DFT results

Calculations on cubic AuKCs2F6 [Fm-3m] with PBEsol (remark: doubtful: a missing or small moment may come from starting with too little spin, or none) yield a lowest q = 0 optical phonon frequency ν_opt (minus sign if imaginary) of -199.4 cm⁻¹.

Calculations on RbNa2CuS2 [I4/mmm] with v2-sregTM (remark: doubtful) yield a directionally averaged hole effective mass (harmonic mean) of 1.657 m_0.

Calculations on Mg6ZnO7 [I4/mmm] (+1.6% biaxial strain in the (110) plane) with PBEsol yield a volume per atom of 9.6 Å3/atom.

Calculations on cubic Ni3MgS4 [P-43m] with BEEF-vdW yield a volume per atom of 18.0 Å3/atom.

With LDA, we obtain for tetragonal CdFrI2Cl [P4/mmm] (remark: doubtful: it includes the strain energy of another functional's geometry) a mixing energy relative to FrCdCl3 and FrCdI3 in the Pm-3m structure of 21.77 meV/atom.

Calculations on trigonal Ga2In2NSb3 [P3m1] with PET-MAD-S 1.6 (machine-learned potential) yield a lowest q = 0 optical phonon frequency ν_opt (minus sign if imaginary) of -133.2 cm⁻¹.

With TPSSh, we obtain for trigonal Al5GaSbAs5 [P3m1] (-3% (0001) biaxial strain) a volume per atom of 22.9 Å3/atom.

With EAM (force field), we obtain for orthorhombic NiCuAg8 [Cmmm] (-3% (001) biaxial strain) a volume per atom of 15.9 Å3/atom.

Calculations on monoclinic ThCaI4Br2 [C2] with rVV10 yield an isotropic shear modulus μ (Hill approximation) of 7.18 GPa, a modulus of elasticity (Hill average) of 18.78 GPa, a highest zone-center phonon frequency of the computed cell of 204.0 cm⁻¹, a mixing energy relative to CaThI6 and CaThBr6 in the C2/m structure of 8.988 meV/atom and a ν (Hill average) of 0.309.

Calculations on 2H-molybdenum(IV) telluride with r2SCAN (remark: doubtful: it includes the strain energy of another functional's geometry) yield a ΔEf of -0.30 eV/atom. When MoTe2 (P21/m) is measured, the formation enthalpy is -84 kJ/mol (powder, 298.15 K, quoted from O'Hare and Hope).

Calculations on rhombohedral Tl4CdSb4Te [R3m] with PBEsol yield a bulk modulus B of 36 GPa.

Calculations on Mg2PN3 [Cmc21] (+1% biaxial strain in the (100) plane) with r2SCAN yield a maximum distance from Mg to its first-shell neighbors of 2.142 Å and a perpendicular strain ε⊥ along the (100) normal of -0.645 %.

With MACE-MPA-0 (machine-learned potential), we obtain for tetragonal AlCu2Nb [P4mm] a lowest q = 0 optical phonon frequency ν_opt (minus sign if imaginary) of 136.9 cm⁻¹.

Calculations on Na2BiOF5 [I4mm] with TASK yield an average electron effective mass of 1.46 m_0.

With rev-vdW-DF2, we obtain for orthorhombic W3Nb [Immm] (under 6 GPa) a volume per atom of 16.0 Å3/atom.

Calculations on tetragonal Ga2CuAgSe4 [I-42m] (using the AgCuAl2Se4 cell parameters) with r2SCAN (remark: without LO-TO splitting) yield a highest Γ-point phonon frequency of 263 cm⁻¹.

With LDA, we obtain for triclinic InCuAuPd [P-1] a density of states N(E) averaged over approximately EF ± 0.4 eV of 0.338 states/eV per atom.

Calculations on GaSbS2 [P2/c] with PBEsol yield a ΔEf of -0.41 eV/atom.

Calculations on trigonal Ga3Cu2 [P-3m1] with HSE06 yield a lowest q = 0 optical phonon frequency ν_opt (minus sign if imaginary) of 83.51 cm⁻¹.

Calculations on MgZrPbO5 [P-1] with r2SCAN yield a ΔEf of -2.43 eV/atom.

Calculations on tetragonal Al2Ga2In3N7 [I-4m2] with HSE06 yield a lowest q = 0 optical phonon frequency ν_opt (minus sign if imaginary) of 75.81 cm⁻¹.

Calculations on LaAuSn [P63mc] (-1% biaxial strain in the (0001) plane) with r2SCAN yield an elastic strain energy of 2.259 meV/atom and a mean biaxial stress (tension positive) of -1.332 GPa.

Calculations on orthorhombic In4NSb3 [Pmm2] with HSE06 yield a ΔEf of 0.04 eV/atom.

Calculations on tetragonal BAl4As4Sb [I-4m2] (under +4.5% shear between [100] and [001]) with vdW-DF2 yield an elastic strain energy of 6.665 meV/atom and a tangential stress of 1.972 GPa.

Calculations on tetragonal tristrontium aluminate [I4/mmm] (+0.8% (001) biaxial strain) with PET-OMAD-S+D3(BJ) (machine-learned potential) yield an elastic strain energy of 1.604 meV/atom and a mean biaxial stress (tension positive) of 2.531 GPa.

Calculations on monoclinic Lu4O4HF3 [Pm] with SevenNet-l3i5 (machine-learned potential) yield a transverse elastic wave velocity in the polycrystal of 2.573 km/s and a Debye temperature (elastic) of 370.5 K.

With PBEsol, we obtain for Eu2FeH6 [Fm-3m] (+0.5% biaxial strain in the (001) plane) a theoretical density of 6.677 g/cm³, an average distance from each atom to its closest neighbor of 1.818 Å, a shortest center-to-vertex distance in the Fe coordination polyhedron of 1.615 Å, a maximum distance from Fe to its first-shell neighbors of 1.616 Å and a perpendicular strain ε⊥ along the (001) normal of -0.276 %.

With PBEsol+D3(BJ), we obtain for cubic PdCs2H6 [Fm-3m] (under 3 GPa) (remark: without LO-TO splitting) a highest Γ-point phonon frequency of 1985 cm⁻¹.

With PBEsol, we obtain for Ba2SiS4 [P21/m] (remark: without LO-TO splitting) a highest Γ-point phonon frequency of 529 cm⁻¹.

With LDA, we obtain for rhombohedral MoV4 [R-3m] (under 16 GPa) a density of states N(E) averaged over approximately EF ± 0.2 eV of 1.256 states/eV per atom.

With rVV10, we obtain for cubic SnNiScLi [F-43m] a bulk modulus B of 90 GPa.

With r2SCAN, we obtain for orthorhombic ZrHfSi2 [Amm2] a theoretical density of 7.847 g/cm³, an average distance from each atom to its closest neighbor of 2.575 Å, a lattice parameter a of 3.736 Å, a lattice parameter b of 3.739 Å, a lattice parameter c of 9.872 Å and a mean Si-site bond distance (CN = 9) of 2.697 Å.